How well do first-principles methods describe MgAg (Pm-3m)?

Band gap: calculated: DFT-PBEsol 0.00 eV; DFT-PBE 0.00 eV; rev-vdW-DF2 0.00 eV; revPBE 0.00 eV; vdW-DF-cx 0.00 eV; r²SCAN+D3(BJ) 0.00 eV; DFT (LDA) 0.00 eV | experiment: 0 eV (metallic, no gap)
Volume: calculated: MACE-MPA-0 (machine-learned potential) 18.5 Å³/atom; DFT-r2SCAN 17.92 Å³/atom; vdW-DF-cx 17.99 Å³/atom; EAM (force field) 19.67 Å³/atom; DFT (LDA) 16.93 Å³/atom; PET-OMAD-S (machine-learned potential) 17.65 Å³/atom; rev-vdW-DF2 17.96 Å³/atom; revPBE 19.23 Å³/atom | experiment: 17.64 Å³/atom (diffraction); 18.16 Å³/atom (diffraction); 16.85 Å³/atom (diffraction)
Bulk modulus: calculated: DFT (LDA) 83 GPa | experiment: 66.2 GPa (single crystal, 250 K, adiabatic); 66 GPa; 67.6 GPa (beta', single crystal, 150 K, from single-crystal elastic constants); 64.8 GPa (beta', single crystal, 350 K, from single-crystal elastic constants)